Calculated properties

wurtzite ZnSe (space group P6₃mc, No. 186) by PBE+D3 → computed electronic band gap 1.4 eV [lab value: band gap 2.8 eV (wurtzite, 300 K, direct)]
In4Se3S (space group Cm), +3% biaxial strain in the (100) plane by PBE+D3(BJ) → longest Se–X distance (X = first-shell neighbor) 2.697 Å, perpendicular strain ε⊥ along the (100) normal -2.580 %
Mn₂Co₃Ni₃ (space group P-4m2, No. 115), -1% uniaxial deformation along [001] by DFT (PBEsol) → density of states within about 0.2 eV of the Fermi energy 1.419 states/eV per atom, spin polarization near EF 22.21 %, maximum spin magnetic moment on a single atom 2.710 Bohr magnetons
PtCoOSe (space group R3m, No. 160), +1.5% uniaxial deformation along [1-100] by r2SCAN meta-GGA → mean magnitude of the group velocity on the Fermi surface 4.273 10⁵ m/s
Sr₂CoWS₆ (space group Fm-3m, No. 225), external pressure of 4 GPa by DFT (PBE) → atomic volume 20 A^3/atom
ordered HfS₁.₅Se₀.₅ (space group P3m1, No. 156), external pressure of 2 GPa by PBE+D3(BJ) → atomic volume 21 A^3/atom
MnPdCo₂ (space group P4mm, No. 99) by DFT (PBE) → atomic volume 13 A^3/atom
BP (space group P6₃/mmc, No. 194) by DFT-LDA → formation energy per atom 0.0 eV per atom [lab value: BP (F-43m): formation enthalpy -115 kJ/mol (give or take 0.024, from β-rhombohedral boron and white phosphorus, at 298 K, by fluorine combustion calorimetry)]
Al4PSb3 (space group Pmm2), +2% biaxial strain in the (001) plane by PBE+D3 → E(ε) − E(0) 5.910 meV atom⁻¹, average of the two in-plane principal stresses (tension taken as positive) 1.705 GPa
WS2 (space group P63/mmc), +3.6% biaxial strain in the (0001) plane by PBE+D3(BJ) → atomic volume 18 A^3/atom [lab value: unstrained WS2 (P63/mmc): volume 17.68 Å³/atom (diffraction)]
MoTi₄V₂N₇ (space group R3m, No. 160), constrained to the ZrTi₄V₂N₇ lattice by DFT (PBE) → density of states within about 0.4 eV of the Fermi energy 0.573 states/eV per atom
Ga4PbSi (space group R3m) by MACE-MPA-0 (machine-learned potential) → single-crystal elastic constant C44 13.74 GPa, Poisson's ratio (Voigt–Reuss–Hill average) 0.426, speed of sound (longitudinal, polycrystalline) 2.749 km s⁻¹, polycrystalline shear wave velocity 0.988 km s⁻¹, Debye temperature from elastic constants 119.3 K
Fe4Ta4Si7 (space group I4/mmm) by DFT (PBE) → lattice constant a 12.54 Å, lattice parameter c 5.003 Å [lab value: a = 12.591, c = 4.976 Å (Co4Zr4Ge7 type)]
SnSiGe2 (space group Cm), -3% biaxial strain in the (100) plane by DFT (PBEsol) → atomic volume 24 A^3/atom
Sr₅Co₂RuO₁₀ (space group I4/mmm, No. 139) by r2SCAN meta-GGA → magnetic moment 0.2 μB per atom
ordered Hg₀.₅Zn₀.₅S₀.₅Te₀.₅ (space group P-4m2, No. 115) by MACE-MPA-0 (machine-learned potential) → single-crystal elastic constant C44 11.21 GPa, Poisson's ratio (Voigt–Reuss–Hill average) 0.366, speed of sound (longitudinal, polycrystalline) 3.115 km s⁻¹, polycrystalline shear wave velocity 1.431 km s⁻¹, Debye temperature from elastic constants 157.8 K
ZrSiO4 (space group C2) by DFT (PBE) → atomic volume 24 A^3/atom [lab value: ZrSiO4 (I41/amd): volume 10.97 Å³/atom (diffraction)]
CrMnSi₂ (space group P2₁, No. 4) by DFT (PBEsol) → magnetic moment 0.5 μB per atom
TiO₂(B) (space group C2/m, No. 12), +1.5% isotropic strain within the (001) plane by DFT-LDA (remark: doubtful) → direction-averaged hole mass mh (harmonic mean) 4.132 m₀ [lab value: unstrained TiO2 (anatase, I41/amd): hole mass 0.8 m_e (298 K)]
ordered Ba₀.₅Ca₁.₅AlNbO₆ (space group I4mm, No. 107) by r2SCAN meta-GGA → crystal density 4.816 g/cm3, average distance from each atom to its closest neighbor 2.057 Å, lattice constant a 5.532 Å, lattice parameter c 15.54 Å, Ca-site bond length averaged over the 12 nearest neighbours 2.765 Å
CsCl-type MgAg by r2SCAN meta-GGA (remark: doubtful) → mean magnitude of the group velocity on the Fermi surface 13.27 10⁵ m/s
rocksalt TiS by DFT (PBEsol) (remark: doubtful: it includes the strain energy of another functional's geometry) → total energy with respect to the R-3m structure 144.3 meV atom⁻¹
CrAlO₂Cl₂ (space group Pmm2, No. 25), +1.5% uniaxial deformation along [010] by LDA+U (remark: doubtful) → electron effective mass m* 1.18 m₀
ordered AlP₀.₅As₀.₅ (space group P3m1, No. 156) by r2SCAN meta-GGA → atomic volume 22 A^3/atom
WSSe, 2D sheet, biaxial strain ε∥ = +1% by PBE+SOC (remark: doubtful) → conduction band minimum below the vacuum level 3.6 eV
Sr₂ZrNbO₆ (space group P4/mmm, No. 123) by r2SCAN meta-GGA → atomic volume 14 A^3/atom
B₂NP (space group R3m, No. 160), -2% isotropic strain within the (0001) plane by DFT (PBE) → min. optical phonon freq. at Γ (imag. as negative) 297.4 cm-1
PtCu₅ (space group P4/mmm, No. 123) by DFT (PBE) → computed electronic band gap 0.0 eV
TaSn₃Se₈ (space group P2/m, No. 10), -0.5% isotropic strain within the (010) plane by r2SCAN+D3(BJ) → lattice constant a 6.157 Å, cell parameter along the b axis 3.733 Å, lattice parameter c 13.36 Å, crystal density 6.319 g/cm3, average distance from each atom to its closest neighbor 2.648 Å, minimum first-shell distance around Sn 2.686 Å
orthorhombic ZnSiN₂ (space group Pna2₁, No. 33), +0.5% isotropic strain within the (001) plane by TPSS → direction-averaged hole mass mh (harmonic mean) 1.130 m₀
MgNiO₂ (space group R-3m, No. 166), (0001)-plane biaxial strain: +2.4%, cell clamped out of plane by PW91 → maximum spin magnetic moment on a single atom 1.549 Bohr magnetons
CsO (space group Immm, No. 71) by HSE06@PBE → computed electronic band gap 3.2 eV